When Ti6O7 (R-3) is calculated with r2SCAN, the density is 5.11 g/cm^3, the E_compound − E_competing phases is 119 meV per atom, the atomization energy per atom is 6.52 eV per atom and the density of states at the Fermi energy is 0.48 per eV per atom.

In experiments on CaTa2O6 (Pnma), the volume is 12.41 Å³/atom (diffraction). When calcium metatantalate (Pmma) is calculated with HSE06, the volume is 14.7 Å^3/atom.

We ran r2SCAN on Ni5Cu7(041) surface (Cmmm) and found that its E_surf is 2.01 J/m2.

When LiNi2F5 (Cmcm) is calculated with r2SCAN, the magnetic moment is 0.00 μB per atom.

When Sr5Bi2O2 (Ima2) is calculated with r2SCAN, the volume is 30.4 Å^3/atom.

We ran r2SCAN on CaTb3Mn4O12 (Pm) and found that its density is 7.02 g/cm^3 and its density of states at the Fermi energy is 0.112 per eV per atom.

We ran r2SCAN+rVV10 on Mg2HgS3 (Cc) and found that its magnetic moment is 0.00 μB per atom.

We ran r2SCAN on Cu2GeTeS2 (Cmc21) and found that its magnetic moment is 0.00 μB per atom.

We ran r2SCANh on TlScS2 (P63/mmc) and found that its enthalpy of formation is -1.63 eV per atom.

We ran r2SCAN, against HSE06's band edges on a substitutional Mn impurity at the Sn site (Mn_Sn) in Bi12SnO20 (I23) and found that its donor depth below Ec is 1.22 eV, its acceptor ionization energy is 2.29 eV and its ionisation energy of the defect's deepest level with respect to the closer band edge is 1.22 eV.

We ran r2SCAN on MnCo4Sn6(10-1) surface (Cm) (remark: on the Mn side of (10−1), N next to Mn, H to Co) and found that its Ea(NH3* dissociation, r2SCAN) is 1.15 eV, its dissociative adsorption barrier of gas-phase NH3 (r2SCAN) is 0.16 eV and its r2SCAN transition-state energy for NH3 dissociation is 0.157 eV.

We ran r2SCAN on BaAs3 (C2/m) and found that its density is 5.35 g/cm^3, its E_compound − E_competing phases is -18 meV per atom, its atomization energy per atom is 3.43 eV per atom and its density of states at the Fermi energy is 0.05 per eV per atom.